Calculated properties

Formula, Space group, Case, Method, Remark, Result, experiment
monoclinic Zr24W7N48Se, Cm, -, HSE06, -, computed SOC-corrected band gap 2.60 eV, -
cubic Ga8BiAs7, F-43m, -, HSE06, -, computed Eg 0.53 eV, -
monoclinic Ni3Mo2O8(TeO3), C2/m, -, r²SCAN+U, -, maximum atomic magnetic moment μ_max 1.70 Bohr magnetons; Js 0.00 T; energy change from FM to the most stable non-FM ordering -2 meV per magnetic atom, -
Sr2SeS, R-3m, -, r2SCAN, -, enthalpy of formation -2.42 eV per atom, -
tetragonal MgHgSi2P4, I-4, -, r2SCAN, -, shear modulus G 41 GPa; Young's modulus of elasticity 106 GPa, -
rhombohedral Au2Sb3, R-3m, -, r²SCAN+D4, -, density ρ 10.51 g/cm^3; energy relative to competing phases 35 meV atom⁻¹; Fermi-level density of states 0.50 per eV per atom, -
rhombohedral NaBa3IrO6, R-3c, -, r2SCAN, -, maximum atomic magnetic moment μ_max 0.82 Bohr magnetons; Js 0.00 T, -
rhombohedral BaSeF6, R-3m, -, r²SCAN+rVV10, -, density ρ 4.70 g/cm^3; energy relative to competing phases 40 meV atom⁻¹; cohesive energy per atom 4.00 eV per atom, -
ZnSc11W12O48, P1, -, r²SCAN+U, the magnetic order is undecided, total magnetic moment per atom 0.01 μ_B/atom, -
Cs2Ni(NO3)4, P-1, -, r²SCAN+rVV10, the magnetic order is undecided, maximum atomic magnetic moment μ_max 1.63 Bohr magnetons; Js 0.08 T; energy change from FM to the most stable non-FM ordering 0.0 meV per magnetic atom, -
orthorhombic PbGaO(BO3), Pnma, V_B[0] center, r2SCAN, -, change in total supercell magnetisation on introducing a vacancy 1 Bohr magnetons, -
HoCo4Ni, P-6m2, (30-31) surface, r2SCAN, -, surface energy 2.09 J m⁻², -
rhombohedral MoTe7S16, R-3m, -, HSE06+D3, -, computed Eg 0.00 eV, -
rhombohedral MnSiF6, R-3, -, r²SCAN+U, the magnetic order is undecided, maximum atomic magnetic moment μ_max 4.30 Bohr magnetons; Js 0.00 T; energy change from FM to the most stable non-FM ordering 0.0 meV per magnetic atom, -
Ba3Cu4Sb4, C2/m, (311) surface, r2SCAN, -, workfunction 3.34 eV, -
Ba4Bi3MgO12, Im-3m, (100) surface, r2SCAN, -, surface energy 0.87 J m⁻², -
monoclinic Ag3InF7, Cm, -, HSE06, -, computed minimum vertical gap between the valence and conduction bands 0.58 eV, -
monoclinic Zn3Te2Se, Cc, -, "r²SCAN, of the electrons alone, at long wavelengths", -, n 2.725; double refraction 0.006, -
monoclinic Al5As3Se3, Cm, -, r2SCAN, -, total magnetic moment per atom 0.00 μ_B/atom, -
trigonal Mg2VO3, P-3m1, -, HSE06, -, computed minimum vertical gap between the valence and conduction bands 3.41 eV; density ρ 4.31 g/cm^3; energy relative to competing phases -5 meV atom⁻¹, -
monoclinic Co2V2O7, P21/c, -, r²SCAN+U, -, volume 11.7 Å3/atom, volume = 11.71 Å³/atom (diffraction)
cubic ZrAl2, Fd-3m, -, r2SCAN, -, volume 17.6 Å3/atom, -
CrWO4, Cmmm, -, r2SCAN, -, B0 246 GPa, -
orthorhombic ScTi3N4, Cmmm, -, LDA, -, density ρ 5.38 g/cm^3; energy relative to competing phases 11 meV atom⁻¹; Fermi-level density of states 0.36 per eV per atom, -